formula; symmetry; system; functional; remark; result; experiment
VFeIrNi; Pmmm; -1% biaxial strain in the (001) plane; LDA; doubtful; computed energy band gap 0.00 eV; -
W3Nb3Pt2; Pmm2; -; HSE06; -; K0 268 GPa; -
Ag2CuF4; Cmce; +1% (001) biaxial strain; PBEsol; -; "mh* (harmonic average over directions) 1.585 mₑ; maximum local spin moment 0.642 μ_B; elastic strain energy 0.579 meV per atom; half-trace of the in-plane stress tensor (compression negative) 0.777 GPa"; -
Rh4NiCu5; P3m1; -; PBEsol; doubtful; density of electronic states g(E) within roughly 0.2 eV on either side of the Fermi level 1.038 states/eV per atom; -
PbAl2SnO6; P4/mmm; keeping the BaAl2SnO6 lattice; rSCAN; -; density of electronic states g(E) within roughly 0.2 eV on either side of the Fermi level 0.217 states/eV per atom; -
Sr2LiAgIn4Si2; Amm2; -; HSE06; -; heat of formation -0.33 eV atom⁻¹; -
HfNbSnS6; P312; -; rev-vdW-DF2; -; density of electronic states g(E) within roughly 0.4 eV on either side of the Fermi level 0.248 states/eV per atom; -
Li3PtPd8; R-3m; -; PBEsol; -; K0 125 GPa; -
cubic perovskite PbVO3; -; -; PBEsol; doubtful; average volume per atom 11.4 Å^3/atom; PbVO3 (P4mm): volume = 13.49 Å³/atom (293 K, diffraction)
Na2PbMnP2O8; P-3m1; -; r2SCAN; doubtful; conduction-band effective mass 1.98 mₑ; -
Y4TiN5; I4/m; -; PBEsol; -; density of electronic states g(E) within roughly 0.2 eV on either side of the Fermi level 0.179 states/eV per atom; -
Cs2CdSnTeSe3; P21; -; HSE06; -; heat of formation -0.90 eV atom⁻¹; -
GeAs2Te4; R-3m; +0.5% biaxial strain in the (0001) plane; HSE06; -; computed energy band gap 0.44 eV; -
Rb2NbBr2I4; C2/m; +1.5% [100] uniaxial strain; r2SCAN; -; average volume per atom 39.5 Å^3/atom; -
In4AlN5; Cm; -; PET-OMat-S+D3(BJ) (machine-learned potential); -; K0 137 GPa; -
gamma-PbGe4O9; -; -; HSE06; -; computed energy band gap 5.33 eV; -
CuIr7; Fm-3m; -; r2SCAN; -; K0 346 GPa; -
Zr5Se4; I4/m; -; PBEsol; -; average volume per atom 21.4 Å^3/atom; -
Ta4CrW3N4; I4mm; +1.5% (001) biaxial strain; v2-sregTM; -; computed energy band gap 0.00 eV; -
La3Co2Zn2; C2/m; -; PBEsol; -; average volume per atom 22.1 Å^3/atom; -
Rb2AgTlF6; C2/m; -; r2SCAN; -; average volume per atom 18.2 Å^3/atom; -
HfZrPt2Pd4; P4/mmm; +0.8% biaxial strain in the (110) plane; MACE-MPA-0 (machine-learned potential); -; "elastic strain energy 2.072 meV per atom; half-trace of the in-plane stress tensor (compression negative) 2.503 GPa"; -
Hg3WN4; I-42m; -; r2SCAN; -; heat of formation 0.46 eV atom⁻¹; -
Pb2MnGa2O6; R-3m; at 5 gigapascals; MACE-MPA-0 (machine-learned potential); -; average volume per atom 14.2 Å^3/atom; -
C28H26N4S4; P-1; at 3 gigapascals; rVV10; doubtful: the cell isn't fully relaxed; wavenumber of the lowest-lying optical phonon at the Brillouin zone centre (negative if imaginary) 48.02 cm-1; -
Pt12FeNi2; I4/m; -; PBEsol; -; "density of electronic states g(E) within roughly 0.4 eV on either side of the Fermi level 1.343 states/eV per atom; spin polarization P close to the Fermi level -14.68 %; maximum local spin moment 3.098 μ_B"; -
AgAlS2; Pna21; -1.5% uniaxial strain along [001]; PBEsol; -; average volume per atom 20.6 Å^3/atom; unstrained AgAlS2 (P3m1): volume = 18.14 Å³/atom (diffraction)
Rb2GeClBr5; I4mm; +0.8% (001) biaxial strain; PBEsol; doubtful; mh* (harmonic average over directions) 1.072 mₑ; -
InGa3Te2Se2; Cm; -1% [010] uniaxial strain; rev-vdW-DF2; -; average volume per atom 29.0 Å^3/atom; -
K2Li2HfS4; C2/m; -; SCAN; doubtful; conduction-band effective mass 0.53 mₑ; -
Ni6In; R-3; -; HSE06; doubtful: the cell isn't fully relaxed; average volume per atom 13.1 Å^3/atom; -
Zr2PtS6; P-31m; -; LDA; -; median energy of optical transitions 2.979 eV; -